DFT results

LDA predicts that monoclinic C22F14 (C2/m, no. 12) (pressurized to 4 GPa) has a cell volume per atom of 9.8 Å3/atom. Experiment gives C22F14 (C2/m) at ambient pressure a volume of 12.50 Å³/atom (diffraction). Stillinger-Weber (force field) predicts that tetragonal Zn4S2SeTe (I-42m, no. 121) (remark: without LO-TO splitting) has a highest phonon wavenumber at q = 0 (without LO–TO splitting) of 430 cm^-1. PET-OMat-S (machine-learned potential) gives rhombohedral Sr2AsI (R-3m, no. 166) a B0 of 25 GPa. r2SCAN+D3(BJ) gives monoclinic Cu4HfZrSe6 (Pm, no. 6) (-1.6% strain applied along the [010] axis) a strain-induced change in total energy of 2.148 meV/atom and a stress along the uniaxial loading direction (positive for tension) of -1.938 GPa. MVS gives alpha-cristobalite SiO2 (P4_12_12, no. 92) a calculated bandgap energy of 6.78 eV. Experimentally, SiO2 (phase not stated) has a band gap of 9.0 eV (300 K). MS0 gives rhombohedral Hg3SnZnTe5 (R3m, no. 160) (remark: doubtful: it includes the strain energy of another functional's geometry) a heat of formation of -0.15 eV per atom. PBEsol predicts that rhombohedral Ag3VSSe3 (R3m, no. 160) has a harmonic mean of the directional hole effective masses of 0.599 m_e, a GH of 10.57 GPa, a Hill Young's modulus EH of 28.03 GPa, an elastic constant C11 of 38.22 GPa and an elastic constant C12 of 17.18 GPa. N12 gives hexagonal YAgAl (P-62m, no. 189) an electronic DOS in a window of about ±0.2 eV centered on the Fermi energy of 0.628 states/eV per atom and an energy relative to the Imm2 phase of 26.67 meV/atom. PBEsol gives rhombohedral Mg2Zn3Se3Te2 (R3m, no. 160) a harmonic mean of the directional hole effective masses of 0.300 m_e. PBEsol predicts that Zr3AlS (Cmcm) has a B0 of 125 GPa. LDA gives tetragonal Ni2CuAl (P4/mmm, no. 123) an electronic DOS in a window of about ±0.2 eV centered on the Fermi energy of 0.262 states/eV per atom and a mean magnitude of the group velocity on the Fermi surface of 4.428 10⁵ m/s. LDA predicts that monoclinic ordered GaTe0.625Se0.375 (Pm, no. 6) (Pm-ordered, unlike-pair fraction 53%) has a calculated bandgap energy of 0.39 eV. PBEsol gives tetragonal Ta2Pd (I4/mcm, no. 140) (with the lattice vectors of Ta2Ni) a calculated bandgap energy of 0.00 eV. HSE06 predicts that trigonal Ti9Al3CN2 (P-3m1, no. 164) has a heat of formation of -0.89 eV per atom. PBEsol predicts that Pt12CoNi2 (I4/m) has an electronic DOS in a window of about ±0.4 eV centered on the Fermi energy of 1.448 states/eV per atom, a near-EF spin polarization of -22.34 % and a maximum local spin moment of 1.972 μB. HSE06 gives orthorhombic SrSnS2 (Pmc2_1, no. 26) a calculated bandgap energy of 0.40 eV. r2SCANh gives rhombohedral In2Ga3P4As (R3m, no. 160) a calculated bandgap energy of 1.17 eV. LDA gives AlGa (Cmcm) a lowest optical-branch frequency at the BZ center (negative for an imaginary mode) of -55.15 cm^-1. r2SCAN predicts that orthorhombic Nb2WMoO8 (Cmmm, no. 65) has a B0 of 244 GPa. r2SCAN predicts that orthorhombic Li3NbS2Se2 (Cmm2, no. 35) (+1.6% equibiaxial strain in (100)) has a conduction-band effective mass of 1.82 m_e. HSE06 predicts that monoclinic La3In4Ge2 (C2/m, no. 12) (-3% equibiaxial strain in (001)) has an electronic DOS in a window of about ±0.2 eV centered on the Fermi energy of 0.292 states/eV per atom, a strain-induced change in total energy of 27.80 meV/atom and an average in-plane stress (tensile positive) of -5.785 GPa. PBEsol predicts that rhombohedral ordered GeS0.5Te0.5 (R3m, no. 160) (-1.5% equibiaxial strain in (0001)) (remark: without LO-TO splitting) has a highest phonon wavenumber at q = 0 (without LO–TO splitting) of 216 cm^-1. PBEsol predicts that tetragonal SrTiO3 (I4/m, no. 87) (+2% equibiaxial strain in (001)) (remark: doubtful) has a conduction-band effective mass of 1.92 m_e. Experiment gives SrTiO3 (Pm-3m) an electron mass of 1.3 m_e (density-of-states, degenerate n-type, Schottky barrier tunnelling). HSE06 predicts that monoclinic Ge2Bi2Se5 (Cm, no. 8) has a volumetric mass density of 6.310 g cm⁻³, a mean NN distance of 2.642 Å, a lattice parameter a of 12.95 Å, a lattice constant b of 5.773 Å, a cell parameter along the c axis of 9.100 Å and a cell angle beta (conventional cell) of 132.2 °. PBEsol gives tetragonal CaRhPdGe2 (I-4m2, no. 119) a cell volume per atom of 17.8 Å3/atom. PBEsol gives trigonal Cd2Zn2Se3Te (P3m1, no. 156) a heat of formation of -0.50 eV per atom. PBEsol gives tetragonal BaLa4Y4 (I4/mmm, no. 139) (with the lattice vectors of BaEu4Y4) an elastic constant C33 of 46.29 GPa, an elastic constant C44 of 28.32 GPa, a Poisson's ratio (Voigt–Reuss–Hill average) of 0.227, a longitudinal wave speed cL in a polycrystal of 3.098 km s⁻¹, a transverse acoustic velocity vT in polycrystalline form of 1.842 km s⁻¹ and a Debye temperature ΘD from the average sound velocity of 186.2 K. PET-MAD-S 1.6 (machine-learned potential) gives orthorhombic Rb2Cu2STe (Amm2, no. 38) (-1.5% strain applied along the [010] axis) a cell volume per atom of 33.9 Å3/atom. TPSS predicts that tetragonal SrAgTeCl (P4/nmm, no. 129) has a heat of formation of -1.40 eV per atom. BLYP+SOC gives V5Si3 (I4/mcm) an electronic DOS in a window of about ±0.4 eV centered on the Fermi energy of 0.778 states/eV per atom. r2SCAN gives Mg2ZrTiO6 (R3) (+2.4% biaxial strain in the (11-20) plane, other dimensions held) a calculated minimum direct band gap of 3.896 eV. PBEsol predicts that orthorhombic Sr4GaSi3 (Pmm2, no. 25) (uniaxial strain ∥ [001]: +1%, transverse dimensions constant) has an electronic DOS in a window of about ±0.2 eV centered on the Fermi energy of 0.398 states/eV per atom, a strain-induced change in total energy of 0.524 meV/atom and a stress along the uniaxial loading direction (positive for tension) of 0.648 GPa.